First-principles data

Within DFT-PBE, dimolybdenum nitride (No. 58) is found to have a volume of 12.2 Å³/atom. As measured, Mo2N (I41/amd) has a volume of 11.76 Å³/atom (diffraction). intermetallic HfMn$_{2}$Au (No. 225) was studied in DFT (r2SCAN), where its volume equals 16.4 Å³/atom. Within DFT-PBE, intermetallic Li$_{2}$PtGa (No. 216) is found to have a volume of 14.0 Å³/atom. In experiments on it, the volume is 13.97 Å³/atom (diffraction). Bi2TeI (R-3m) was studied in r2SCAN+rVV10, where its volume equals 38.2 Å³/atom. Within r2SCAN+rVV10, nickel ditelluride (No. 205) is found to have a volume of 21.4 Å³/atom. As measured, NiTe2 (P-3m1) has a volume of 22.94 Å³/atom (diffraction). Within hybrid DFT (HSE06), BaS2O7 (P1) is found to have a volume of 19.2 Å³/atom. Within r2SCAN+rVV10, yttrium monobromide (No. 129) is found to have a volume of 28.4 Å³/atom. Cs2PbS2 (Ibam) (no spin) was studied in DFT-PBE, where its volume equals 40.9 Å³/atom. Within DFT-PBE, Fe$_{2}$RhSi (iron rhodium silicide) (No. 216) is found to have a volume of 12.2 Å³/atom. MnFe$_{2}$V$_{3}$O$_{12}$ (manganese iron vanadium oxide) (No. 9) was studied in r2SCAN+U, where its volume equals 10.4 Å³/atom. Within r2SCAN+rVV10, La$_{2}$CuZrO$_{6}$ (lanthanum copper zirconium oxide) (No. 14) is found to have a volume of 13.3 Å³/atom. RbLuSn2Se6 (P1) was studied in r2SCAN+rVV10, where its volume equals 31.5 Å³/atom. Within r2SCAN+rVV10, Cs2K3Zn5As5 (Cm) is found to have a volume of 27.6 Å³/atom. Na$_{2}$Ta$_{4}$W$_{5}$H$_{11}$ (sodium tantalum tungsten hydride) (No. 10) was studied in DFT (r2SCAN), where its volume equals 10.6 Å³/atom. sodium orthosilicate (No. 82) was studied in DFT (r2SCAN), where its volume equals 15.1 Å³/atom. In experiments on Na4SiO4 (P-1), the volume is 12.71 Å³/atom (diffraction). LiV$_{2}$Br$_{6}$ (lithium vanadium bromide) (No. 149) was studied in r2SCAN+U, where its volume equals 24.4 Å³/atom. Within r2SCAN+rVV10, ReCl$_{2}$F$_{2}$ (No. 139) is found to have a volume of 22.0 Å³/atom. Within DFT (r2SCAN), intermetallic Ta$_{2}$Re (No. 164) is found to have a volume of 16.7 Å³/atom. MnO (P-6m2) was studied in r2SCAN+U, where its volume equals 11.0 Å³/atom. Experiment gives MnO (Fm-3m) a volume of 10.97 Å³/atom (diffraction). Co$_{2}$CrBr$_{6}$ (cobalt chromium bromide) (No. 58) was studied in r2SCAN+U, where its volume equals 25.7 Å³/atom. Within DFT (r2SCAN), RbInH$_{2}$ (rubidium indium hydride) (No. 51) is found to have a volume of 22.8 Å³/atom. Rb$_{3}$TaTe$_{4}$ (rubidium tantalum telluride) (No. 63) (nonmagnetic calculation) was studied in r2SCAN+rVV10, where its volume equals 42.9 Å³/atom. Within DFT (r2SCAN), Mg$_{2}$AlCr$_{3}$Te$_{8}$ (magnesium aluminum chromium telluride) (No. 115) is found to have a volume of 26.8 Å³/atom. Yb$_{2}$AsI (No. 166) was studied in DFT (r2SCAN), where its volume equals 29.0 Å³/atom.